| formula | symmetry | case | functional | remark | V/N [A^3/atom] | lab value |
|---|---|---|---|---|---|---|
| Ca3O8Ta2 | R-3m | - | DFT-LDA | - | 13.6 | - |
| InB3N4 | P-4m2 | - | optB86b-vdW | - | 7.8 | - |
| ScGa2Al3 | P-4m2 | - | HSE06 hybrid DFT | - | 18.2 | - |
| BaF6Sn2 | Immm | - | r2SCAN+rVV10 | - | 17.3 | - |
| CaMgPH | R-3m | -1% biaxial strain in the (11-20) plane | GGA-PBEsol | - | 17.8 | - |
| Al4CaNi2Sc | Amm2 | - | GGA-PBEsol | - | 16.6 | - |
| LaMg2Zn2 | C2/m | - | HSE06 hybrid DFT | doubtful: it relaxed to a cell whose proportions differ from the given one's by over 8% | 24.1 | - |
| NiO | R-3m | uniaxially strained by -2% along [1-100] | PET-OMat-S (machine-learned potential) | - | 9.3 | unstrained NiO (Fm-3m): volume = 9.08 Å³/atom (diffraction) |